First-principles data

## Li2PdGa (F-43m)
GGA-PBEsol results
lowest optical phonon at the zone centre (negative if imaginary): 155.6 cm⁻¹

## Pt3PdGeSi3 (Pm)
AM05 results
density of states within about 0.2 eV of the Fermi level: 0.251 states/eV per atom

## HfTiCN (R3m)
PET-MAD-S 1.6 (machine-learned potential) results
volume: 11.0 Å³/atom

## 21R-silicon carbide (R3m), -2% (0001) biaxial strain
GGA-PBEsol results
strain normal to the (0001) plane: 0.442 %

## NaBiSe2 (sodium bismuth selenide) (Fd-3m)
PBE+D3 results
remark: doubtful
hole mass (harmonic mean over directions): 1.017 m_e

## NaAgH2O2 (P2_12_12), [100] axis strained uniaxially by +3%
PBE0@PBE results
calculated smallest direct gap: 4.069 eV

## Au (Fm-3m), -1.6% uniaxial strain along [001]
PET-OMat-S (machine-learned potential) results
energy relative to the unstrained cell: -0.067 meV/atom
uniaxial stress, positive in tension: 0.052 GPa

## WRe2S6 (tungsten rhenium sulfide), ultrathin sheet
MACE-MPA-0 (machine-learned potential) results
energy of formation: -0.54 eV/atom

## Ta2AsP (Imm2), [010] axis strained uniaxially by +1%
GGA-PBE results
lattice constant a: 3.369 Å
lattice constant b: 3.455 Å
lattice constant c: 11.56 Å
density: 11.55 g/cm³
mean distance to the nearest neighbour: 2.563 Å
shortest distance from Ta to its first shell of neighbours: 2.530 Å

## IrCo3Si4 (iridium cobalt silicide) (R3)
GGA-PBE results
volume: 11.6 Å³/atom

## In3Al3N4P2 (P3m1), at a pressure of 6 GPa
r2SCAN meta-GGA results
change in volume: -4.431 %

## HfZrTiSiO8 (I-4m2), +2% biaxial strain in the (110) plane
HSE03 results
calculated smallest direct gap: 4.926 eV

## Co2Ni3Si10 (cobalt nickel silicide) (I4/mmm)
MACE-MPA-0 (machine-learned potential) results
energy of formation: -0.43 eV/atom

## Ti2Hf3Nb2C7 (titanium hafnium niobium carbide) (Imm2)
MACE-MPA-0 (machine-learned potential) results
volume: 11.6 Å³/atom

## stishovite (silica), at a pressure of 5 GPa
PET-OMat-S (machine-learned potential) results
remark: without LO-TO splitting
top optical phonon: 922 cm-1
experiment: SiO2 (P42/mnm) at ambient pressure: highest zone-centre phonon = 966.2 cm⁻¹ (Raman)

## Re2S3Se (Cm)
PET-MAD-S 1.6 (machine-learned potential) results
remark: doubtful: it includes the strain energy of another functional's geometry
energy of formation: -0.38 eV/atom

## TaAs2 (I4/mmm)
PET-MAD-S 1.6 (machine-learned potential) results
bulk modulus: 128 GPa

## NaCl-type copper(I) chloride
GGA-PBEsol results
density: 5.241 g/cm³
mean distance to the nearest neighbour: 2.503 Å
lattice constant a: 5.006 Å
mean distance from the Cu site to its 6 nearest neighbours: 2.503 Å
experiment: CuCl (nantokite, F-43m): density = 4.14 g/cm³ (measured specific gravity)

## BaSnO2S (P4/mmm)
SevenNet-0 (machine-learned potential) results
bulk modulus: 101 GPa

## rhombohedral nickel(II) sulfide
r2SCAN meta-GGA results
volume: 13.6 Å³/atom
experiment: volume = 13.96 Å³/atom (diffraction)

## intermetallic Mn2PdZn (P4/mmm)
RPBE results
remark: not the ground state
net moment: 1.97 μB/atom

## Sn3C2Ge (I-4m2)
DFT-LDA results
bulk modulus: 102 GPa

## Ti3MoSe8 (titanium molybdenum selenide) (P-6m2)
rVV10 results
remark: doubtful
density of states within about 0.4 eV of the Fermi level: 0.357 states/eV per atom

## SbGa2As3 (Imm2)
GGA-PBE results
energy of formation: -0.06 eV/atom